| formula | space group | case | theory | remark | result | experiment |
|---|---|---|---|---|---|---|
| Ca3Nb3Ir6AlZn2 | F222 | - | LDA | doubtful: it includes the strain energy of another functional's geometry | energy of mixing ΔE_mix (reference states: CaNbIr2Al and CaNbIr2Zn, both in space group I-4m2) -4.967 meV per atom | - |
| WPt2 | Cmcm | (001) surface, 11.3 Å film | WC | doubtful: it includes the strain energy of another functional's geometry | surface energy γ 2.4 J/m2 | - |
| Mo2RuTe4 | P-1 | (010) surface plane, 13.9 Å film | SCAN+rVV10 | - | VBM depth below vacuum 4.8 eV | - |
| La2Pd3AgP4 | P-4m2 | - | optB86b-vdW | doubtful: it includes the strain energy of another functional's geometry | formation energy per atom -0.9 eV/atom | - |
| NaLi2CrO4 | I-42m | (100) surface plane, 5.0 Å film | r2SCAN | - | magnetic moment 0.1 Bohr magnetons per atom | - |
| rutile tin dioxide | - | (101) surface plane, 10.7 Å film | PBEsol | - | EA 6.5 eV | SnO2 (P42/mnm): electron affinity 4.5 eV |
| Cd2Hg8Se3STe6 | Pm | - | PBEsol | - | theoretical electronic band gap 0.0 eV | - |
| InGa2Sb3 | Cmc2_1 | (110) surface plane, 13.0 Å film | rMS-RPBEl | - | EA 3.7 eV | - |
| Sc3Pd2In3 | P-62m | V_Pd⁰ defect, 24-atom cell | HISS | - | electronic DOS in a window of about ±0.4 eV centered on the Fermi energy 0.480 states/eV per atom | - |
| CaC4O4 (calcium squarate) | I4_1/amd | V_C⁰ defect (2-fold site), 36-atom cell | r2SCAN+D3(BJ) | - | theoretical maximum gap around the Fermi energy 2.044 eV; theoretical HOMO-LUMO energy gap ΔEHL 2.044 eV | - |
| ScNbO4 (scandium niobate) | C2/c | - | PBEsol | - | theoretical electronic band gap 3.3 eV | ScNbO4 (monoclinic wolframite-type, P2/c): band gap 4.8 eV (powder, UV-vis diffuse reflectance) |
| BeZnTe2 | - | (010) film, about 8 Å thick ({11-20} on the underlying hexagonal axes) | PBEsol | - | theoretical electronic band gap 2.2 eV | - |
| Y2Mn3FeGe4 | C222 | - | PBEsol+DMFT | - | maximum long-time d-shell magnetic moment in the paramagnetic phase 2.417 μ_B; largest instantaneous d-electron local moment 2.880 μ_B | - |
| PdAu3In | C2/c | Cd_In defect, 1 in 6 | r2SCAN | - | substitution energy 0.1 eV | - |
| NaZr2AsTe2 | R-3m | - | PET-OMat-S (machine-learned potential) | - | stiffness matrix element C44 28.55 GPa; ν_VRH 0.269; polycrystalline P-wave velocity 4.026 km/s; vt (polycrystal) 2.264 km/s; ΘD (elastic) 254.6 K | - |
| Hf5Fe2Au | I4/mcm | - | r2SCAN+rVV10 | - | electronic DOS in a window of about ±0.4 eV centered on the Fermi energy 0.796 states/eV per atom | - |
| CaTi2Ga4 | I4/mmm | - | r2SCAN | - | electronic DOS in a window of about ±0.2 eV centered on the Fermi energy 0.781 states/eV per atom | - |
| TiNbFe4 | F-43m | - | r2SCAN+rVV10 | doubtful | electronic DOS in a window of about ±0.4 eV centered on the Fermi energy 0.920 states/eV per atom; spin polarization near EF 2.74 %; maximum local spin moment 2.459 μ_B | - |
| SnTe2 | P-3m1 | - | HSE06 | - | theoretical electronic band gap 0.0 eV | - |
| CrAl12 | Im-3 | - | MACE-MPA-0 (machine-learned potential) | - | V/N 16 A^3/atom | - |
| Ti3AlC | Cmcm | V_Al⁰ defect, 30-atom cell, from the pure elements | PET-OMat-S (machine-learned potential) | - | formation energy E_f 2.6 eV | - |
| AlIn3O6 | Imm2 | - | SevenNet-0 (machine-learned potential) | - | formation energy per atom -1.8 eV/atom | - |
| HfPdNiAl | P6_3mc | (11-20) surface plane, 10.4 Å film | HSE06 | - | theoretical electronic band gap 0.0 eV | - |
| MgIn5Se8 | I-4m2 | N_i⁰ defect, 28-atom cell, from the pure elements | SOGGA11 | doubtful: it includes the strain energy of another functional's geometry | formation energy E_f 2.2 eV | - |
| NbAu4 | I4/mmm | - | r2SCAN | - | formation energy per atom -0.1 eV/atom | - |
| Nb3W3PtAl | R3 | - | PET-OMat-S (machine-learned potential) | - | V/N 17 A^3/atom | - |
| CsAgTeCl6 | P312 | - | HSE06 | - | theoretical electronic band gap 3.7 eV | - |
| CsCl-type RhZn | - | (110) surface plane, 18.9 Å film | PBEsol | - | WF 4.9 eV | - |
| HfTa2MoC4 | C2/m | - | PET-OMAD-S (machine-learned potential) | - | modulus of rigidity (Hill average) 150.4 GPa; E_VRH 383.7 GPa; ν_VRH 0.276; polycrystalline P-wave velocity 6.144 km/s; vt (polycrystal) 3.418 km/s; ΘD (elastic) 509.0 K | - |
| Ga2SnTe | I-42d | (110) surface plane, 6.5 Å film | HSE06 | doubtful: it includes the strain energy of another functional's geometry | surface energy γ 0.5 J/m2 | - |
| Ba3Sc2O7 | I4/mmm | neutral O vacancy (site 3 of 3), 24-atom cell | LDA | - | electronic DOS in a window of about ±0.4 eV centered on the Fermi energy 0.718 states/eV per atom | - |
| Ti7WC6N2 | Pm | Mo substituting for Ti (site 1 of 7), 1 in 14 | r2SCAN | - | lattice parameter a 5.272 Å; lattice parameter b 3.046 Å; cell parameter along the c axis 10.10 Å; mean dopant–neighbour distance over the 6 closest atoms 2.169 Å; relative change in volume per atom 0.045 % | - |